DFT results

Ni₂NCl [P3m1]
functional: DFT (PBEsol)
volume: 12.8 Å³/atom

Pd2Si [P63/mmc], at 6 GPa
functional: AM05
volume: 13.4 Å³/atom
observed: Pd2Si (P-62m) at ambient pressure: volume = 13.94 Å³/atom (diffraction)

Hf₄VC₅ [I4/mmm]
functional: MACE-MPA-0 (machine-learned potential)
volume: 12.0 Å³/atom

W₃GeSi₅ [Cm], +3% [010] uniaxial strain
functional: DFT-LDA
volume: 13.8 Å³/atom